Calculated properties

| Formula | Space group | System | Theory | Remark | Result | lab value |
|---|---|---|---|---|---|---|
| AlGaB4N6 | Pm | - | r²SCAN | - | volume 7.5 Å³/atom | - |
| η-AuSn4 | Ccce | ε_biax = -3.6% in the (100) plane, all other strains zero | GGA-PBE | - | density of states within about 0.2 eV of the Fermi level 0.407 states/eV per atom; energy relative to the unstrained cell 29.21 meV/atom; mean in-plane stress, positive in tension -5.589 GPa | - |
| Cd4S2SeTe | P3m1 | P3m1 order with 10% unlike pairs | r2SCAN+D3(BJ) | doubtful: it includes the strain energy of another functional's geometry | energy relative to the P3m1 order with 40% unlike pairs -2.644 meV/atom | - |
| Sm2YCdZn4 | R-3m | - | DFT-LDA | - | net moment 1.50 μB/atom | - |
| ZrTiO4 | P21/m | - | PET-OMat-S (machine-learned potential) | - | volume 11.2 Å³/atom | - |
| Bi2FeAlO6 | Pmm2 | ε_biax = +2% in the (001) plane, all other strains zero | r2SCAN+rVV10 | not the ground state | largest spin moment on one atom 4.054 μB | - |
| SnHfSiO6 | P2 | uniaxial [010] strain of +1% | GGA-PBEsol | - | energy relative to the unstrained cell 0.244 meV/atom; uniaxial stress, positive in tension 0.392 GPa | - |
| MoO3 | Pm-3m | - | DFT-LDA | - | longitudinal speed of sound in a polycrystal 9.433 km/s; transverse speed of sound in a polycrystal 5.186 km/s; elastic Debye temperature 725.8 K | MoO3 (Pnma): Debye temperature = 340 K (calorimetric, specific heat) |
| Cd5ZnS5Se | P31m | - | Stillinger-Weber (force field) | - | bulk modulus 64 GPa | - |
| CuSe | Fm-3m | - | DFT-LDA | doubtful: it includes the strain energy of another functional's geometry | energy relative to the P63/mmc structure 10.18 meV/atom | - |
| RhAl4 | R-3m | - | DFT-LDA | - | calculated band gap 0.00 eV | - |
| HfSiO4 | P-6m2 | (0001)-plane biaxial strain: -3% | AM05 | - | mean electron mass 0.68 m_e | - |
| MnGa4 | Im-3m | (001)-plane biaxial strain: -1.2% | r²SCAN | - | net moment 0.00 μB/atom | - |
| Mo4GaSe8 | F-43m | - | GGA-PBEsol | - | volume 19.9 Å³/atom | volume = 20.42 Å³/atom (300 K, diffraction) |
| half-Heusler MnCoSb | - | - | r²SCAN | doubtful | lowest optical phonon at the zone centre (negative if imaginary) 190.5 cm⁻¹ | - |
| TeSe2 | P43212 | - | GGA-PBE | - | mean electron mass 0.23 m_e | - |